First-principles data

When AlB3N2As2 (space group No. 8) is calculated with PET-MAD-S 1.6 (machine-learned potential), the average volume per atom is 10.9 A^3/atom.
We ran PBEsol on La2RuAlO6 (space group No. 123) and found that its average volume per atom is 11.4 A^3/atom.
When RuNi2Ge (space group No. 225) is calculated with MACE-MPA-0 (machine-learned potential), the average volume per atom is 12.6 A^3/atom.
In the lab, RbInS2 (C2/c) shows a volume of 29.33 Å³/atom (diffraction). When RbInS2 (space group I-42d) is calculated with PET-OMAD-S (machine-learned potential), the average volume per atom is 29.7 A^3/atom.
We ran MACE-MPA-0 (machine-learned potential) on Pb2NbTiO6 (space group No. 123) (+3% uniaxial strain along [110]) and found that its average volume per atom is 13.4 A^3/atom.
We ran PBE on Pb2TiSnO6 (space group No. 123) and found that its average volume per atom is 13.2 A^3/atom.
We ran PBEsol on BaRu2As2 (space group I4/mmm) (at 20 GPa) and found that its average volume per atom is 17.3 A^3/atom.
We ran MACE-MPA-0 (machine-learned potential) on Pt3Zn3AlSn (space group No. 38) (at 6 GPa) and found that its average volume per atom is 15.1 A^3/atom.
We ran PBE+D3(BJ) on AlB5N5P (space group No. 156) and found that its average volume per atom is 10.1 A^3/atom.
Experiment gives Se (P21/c) at ambient pressure a volume of 30.28 Å³/atom (diffraction). When Se (space group No. 154) (at 4 GPa) is calculated with PBE+D4, the average volume per atom is 21.9 A^3/atom.
When BaSnTi2O6 (space group No. 25) is calculated with PBEsol, the average volume per atom is 12.6 A^3/atom.
We ran LDA on ordered CGe1.5Si3.5 (space group No. 8) and found that its average volume per atom is 17.0 A^3/atom.
When YGaInN3 (space group No. 8) is calculated with PBEsol, the average volume per atom is 14.6 A^3/atom.
We ran r2SCAN on ZrTaNb2N4 (space group P3m1) and found that its average volume per atom is 11.0 A^3/atom.
We ran PET-OMat-S (machine-learned potential) on MgCuO2 (space group No. 187) and found that its average volume per atom is 11.2 A^3/atom.
When SnTeO4 (space group No. 65) is calculated with PBEsol, the average volume per atom is 13.3 A^3/atom.
We ran PBEsol on Mn2FePtNi4 (space group No. 25) (-1.5% biaxial strain in the (010) plane) and found that its average volume per atom is 11.3 A^3/atom.
When SnSSe (space group No. 156) (-1.2% uniaxial strain along [1-100]) is calculated with PBE+D3(BJ), the average volume per atom is 23.9 A^3/atom.
When PbHfO2S (space group No. 123) is calculated with PET-MAD-S 1.6 (machine-learned potential), the average volume per atom is 17.4 A^3/atom.
When Cd (P63/mmc) is measured, the volume is 21.59 Å³/atom (diffraction). We ran SevenNet-l3i5 (machine-learned potential) on hcp Cd and found that its average volume per atom is 23.0 A^3/atom.
When Fe2CoPt (space group Amm2) (-1.5% uniaxial strain along [001]) is calculated with PBE, the average volume per atom is 12.7 A^3/atom.
When ordered Ge0.75Si0.25 (space group No. 156) is calculated with PW91, the average volume per atom is 22.9 A^3/atom.
We ran PBEsol on Mn2Pt2GaBi (space group No. 160) (spins alternating (10-10) planes) and found that its average volume per atom is 19.2 A^3/atom.
When ordered W0.5Mo0.5 (space group No. 67) is calculated with PBE, the average volume per atom is 16.1 A^3/atom.
When Pb2ZrSnO6 (space group No. 123) is calculated with PBEsol, the average volume per atom is 13.8 A^3/atom.
We ran PBE+D3(BJ) on monoclinic InSe (space group C2/m) and found that its average volume per atom is 25.9 A^3/atom.
When GeBi2S2Te2 (space group No. 119) is calculated with PBEsol, the average volume per atom is 27.2 A^3/atom.
When ordered Si0.5Ge0.5 (space group No. 194) is calculated with GFN1-xTB (tight binding), the average volume per atom is 18.6 A^3/atom.
We ran PET-OMAD-S+D3(BJ) (machine-learned potential) on CsRbSnI6 (space group No. 216) and found that its average volume per atom is 38.7 A^3/atom.
We ran Stillinger-Weber (force field) on HgCd2SeTe2 (space group No. 119) and found that its average volume per atom is 31.7 A^3/atom.
When Ta5NbN6 (space group Cm) is calculated with r2SCAN, the average volume per atom is 11.4 A^3/atom.
When FeAs (Pnma) is measured, the volume is 13.81 Å³/atom (diffraction). When FeAs (space group No. 194) is calculated with vdW-DF2 (remark: doubtful), the average volume per atom is 17.4 A^3/atom.